Calculated properties

According to SCAN+rVV10, Pb2SrTe3 (space group P-3m1, #164) has an electron band mass of 0.19 mₑ.

According to HSEsol, Rb2MgCdAs2 (space group P-4m2) (on the lattice of K2MgCdAs2) has a computed E_g (direct) of 1.390 eV.

According to HISS, SnCdS2 (space group R-3m, #166) has an atomic volume of 22.2 Å^3/atom.

According to PBEsol, InCrHf2 (space group P4/mmm, #123) ([100] axis strained by +2.4%, remaining dimensions unchanged) (remark: doubtful: differences from other cells or methods may come from unequal k-meshes, smearings or other settings; without LO-TO splitting) has a highest phonon wavenumber at q = 0 (without LO–TO splitting) of 200 1/cm.

According to PET-OMat-S (machine-learned potential), Ir4Co (space group R-3m) has a frequency of the lowest Γ-point optical mode (negative values denote imaginary frequencies) of 68.31 1/cm.

When unstrained NbCrSr2O6 (Fm-3m) is measured, the band gap is 2.36 eV (diffuse reflectance). According to HSE06, NbCrSr2O6 (space group C2/m, #12) (under uniaxial strain of +2% in the [010] direction) (remark: not the ground state) has a computed band gap E_g of 3.29 eV.

According to HSEsol, Al2MoTi2 (space group C2/m, #12) has an atomic volume of 15.5 Å^3/atom.

At the PBEsol level, GaAg2CaGe (space group I4mm, #107) shows a frequency of the lowest Γ-point optical mode (negative values denote imaginary frequencies) of 58.56 1/cm.